Compound & Symmetry & System & expt. & Method & Remark & Result \\
\hline
monoclinic Co1 Fe3 O16 P4 & Pm, no. 6 & - & - & r2SCAN+U & - & theoretical density 3.68 g/cc; energy relative to the most stable decomposition products 20 meV atom⁻¹ \\
monoclinic Hf6 N15 Sc8 Zn1 & C2/m, no. 12 & wavelength: 633, thickness: 10 & - & PBEsol & - & colour coordinate a* -2; b* (yellowness/blueness) -20; chroma in the L*a*b* color space 20; solar-weighted absorptance of a planar surface 46 %; visible light transmission (VLT) at 10 nm film thickness 84 %; bandwidth of hyperbolic dispersion 0.00 eV \\
CaLaAgSe2S & Cmcm & (011) surface & - & r2SCAN & - & VBM depth below vacuum 5.3 eV \\
Na2Al4O7 & P-1 & - & - & r2SCAN & - & atomic volume 10 Å³ per atom \\
monoclinic As1 C1 F7 O1 & P21/m, no. 11 & - & - & rev-vdW-DF2 & - & magnetic moment 0.0 μB per atom \\
Na4Fe3Ge3O12(O3) & P-4 & - & - & r2SCAN+U & - & calculated direct gap Eg^dir 2.34 eV \\
cubic In1 O3 Ta1(311) & Fd-3m, no. 227 & - & - & r2SCAN & - & surface energy γ 0.9 J m-2 \\
tetragonal Mo1 O4 Ta1 & I41md, no. 109 & double counting: following, bands: r2scan, kelvin: 600, wavelength: 633 & - & r2SCAN+DMFT at 600 K with no U on the anions & - & DMFT reflectance at 633 nm 25 %; optical absorption coefficient α at λ = 633 nm (DMFT) 15.1 per μm; photon energy at which an insulator's DMFT absorption coefficient reaches 5 μm⁻¹ 1.3 eV; DMFT solar absorptance of a 200 nm film 67 % \\
triclinic Mo1 O22 Sn2 Sr2 V4 W1 & P1, no. 1 & - & - & r2SCAN & - & elastic shear modulus 34 GPa; modulus of elasticity in tension 85 GPa \\
tetragonal Nb3 O12 Sr4 Ti1 & P4/mmm, no. 123 & - & - & r2SCAN & - & calculated band gap Eg 0.0 eV \\
monoclinic As1 Bi2 Cs3 O12 V2(010) & C2/c, no. 15 & - & - & PBEsol & perhaps lowered by a distortion & surface energy γ 0.4 J m-2 \\
SiPF7 & P213 & - & - & r2SCAN+rVV10 & - & incompressibility 11 GPa \\
rhombohedral La1 Sb1 Te1 Th1 & R3m, no. 160 & spin-orbit: if heavy & - & the Boltzmann equation for a metal (r2SCAN, scaled by Ziman's formula, with PBEsol's spin-orbit correction) & - & phonon-limited resistivity at 77 K from the Ziman formula (r2SCAN, including any spin-orbit correction) 7.38 uOhm cm \\
alpha-Y2Si2O7 & P-1 & - & - & r2SCAN & - & phonon MFP at 50% of cumulative κL at room temperature from the Boltzmann transport equation with r2SCAN 8.5 nm; four-phonon scattering rate of heat-carrying phonons normalized to their total rate at room temperature (Boltzmann equation, r2SCAN functional) 9.0 % \\
monoclinic ZrMo2O8 (zirconium(IV) molybdate) & C2/m, no. 12 & - & ZrMo2O8 (C2/c): volume = 13.00 Å³/atom (diffraction) & rev-vdW-DF2 & - & atomic volume 16 Å³ per atom \\
NbTeI3 & P2/c & temperature: 600, bands: hse06, carriers: electrons, doping: 19 & - & perturbation theory (r2SCAN) & - & electronic contribution to the dielectric constant as entered in AMSET 7.7 \\
tetragonal C2 Ti1 V1 & P4/mmm, no. 123 & - & - & r2SCAN & - & theoretical density 5.38 g/cc; atomisation energy per atom 6.89 eV per atom; Fermi-level density of states 0.40 per eV per atom \\
tetragonal As2 Si2 Te2 Zn1 & P-421m, no. 113 & - & - & HSE06 & - & calculated band gap Eg 1.0 eV \\
half-Heusler ZrRuTe & - & temperature: 300 & - & r2SCAN & - & lattice contribution to the thermal conductivity at room temperature, maximized over direction (Boltzmann equation, r2SCAN functional) 18.62 W m⁻¹ K⁻¹; direction-averaged phonon thermal conductivity of the isotopically pure crystal at room temperature from the Boltzmann transport equation with r2SCAN 20.49 W m⁻¹ K⁻¹; four-phonon scattering rate of heat-carrying phonons normalized to their total rate at room temperature (Boltzmann equation, r2SCAN functional) 4.4 %; phonon MFP at 50% of cumulative κL at room temperature from the Boltzmann transport equation with r2SCAN 54.4 nm; BTE-calculated LTC along the a axis at room temperature using r2SCAN 18.62 W m⁻¹ K⁻¹; b-axis κl at room temperature obtained by solving the BTE with the r²SCAN functional 18.62 W m⁻¹ K⁻¹ \\
trigonal CaO2 (calcium dioxide) & P3121, no. 152 & gap: G0W0 & - & the Bethe-Salpeter equation (on r2SCAN's bands) & - & Bethe-Salpeter binding energy Eb of the first singlet exciton 2.641 eV; energy of the first non-dark singlet exciton relative to the lowest singlet 0.000 meV; singlet–triplet exchange splitting of the lowest exciton 1141.5 meV \\
hexagonal Al4 C3 O3 Sc2 & P-6m2, no. 187 & - & - & r2SCAN+rVV10 & - & theoretical density 3.54 g/cc; energy relative to the most stable decomposition products 40 meV atom⁻¹; atomisation energy per atom 6.38 eV per atom \\
triclinic Ba2 F9 N1 Ti2 & P-1, no. 2 & - & - & r2SCANh & - & calculated direct gap Eg^dir 4.36 eV; calculated Eg (with SOC) 4.36 eV; theoretical density 4.52 g/cc; energy relative to the most stable decomposition products 42 meV atom⁻¹ \\
monoclinic Nb3 Rb1 Se3 & P21/m, no. 11 & - & - & r2SCAN & - & elastic shear modulus 14 GPa; modulus of elasticity in tension 35 GPa \\
trigonal Ge1 O6 Si1 Sn1 & P312, no. 149 & - & - & HSE06 & - & calculated direct gap Eg^dir 4.28 eV \\
hexagonal Ba2 Fe1 O6 Sc1 & P63mc, no. 186 & - & - & r2SCAN+U with independent particles and r2SCAN+U's gap, at long wavelengths & - & long-wavelength birefringence in the independent-particle approximation 0.120; independent-particle refractive index in the long-wavelength limit 2.56 \\
Sr3MoO6 & P21/c & - & - & Boltzmann equation in r2SCAN & - & wave-like tunneling fraction of the lattice thermal conductivity at room temperature calculated with r2SCAN 31 %; max/min LTC anisotropy at room temperature (DFT-r2SCAN + BTE) 1.18; lattice contribution to the thermal conductivity along the least conducting axis at room temperature, calculated by solving the BTE with the r²SCAN functional 1.52 W m⁻¹ K⁻¹; average frequency-normalised phonon broadening at room temperature at the r2SCAN level 5.6 %; average κL at room temperature (BTE, r2SCAN) 1.62 W m⁻¹ K⁻¹ \\
tetragonal Ga1 Li1 N2 Zn1 & P-4m2, no. 115 & - & - & HSE06 & - & calculated direct gap Eg^dir 2.16 eV; calculated Eg (with SOC) 2.16 eV; theoretical density 5.49 g/cc; energy relative to the most stable decomposition products 138 meV atom⁻¹ \\
rhombohedral Mo4 O13 Tl2 & R3, no. 146 & - & - & r2SCAN+U & - & heat of formation -1.8 eV per atom \\
rock-salt SnSe & Fm-3m & - & - & r2SCAN+rVV10 & with spin-orbit coupling & energy relative to the most stable decomposition products 41 meV atom⁻¹ \\
trigonal Br1 Cl1 Na2 Rb2 Sb2 Sn2 & P-3m1, no. 164 & - & - & r2SCAN's bands fitted to HSE06's (with spin-orbit coupling) & - & band gap used in the calculation (HSE06 with spin-orbit coupling) 1.44 eV \\
trigonal C1 Ga1 N1 Si1(11-20) & P3m1, no. 156 & - & - & r2SCAN & - & surface energy γ 2.3 J m-2 \\
monoclinic ScAlO3 (scandium orthoaluminate) & C2/m, no. 12 & - & ScAlO3 (Pnma): volume = 9.30 Å³/atom (diffraction) & r2SCAN, at 300 K with vibrations & - & equilibrium volume at room temperature (r2SCAN + phonons) 11.33 Å³ per atom \\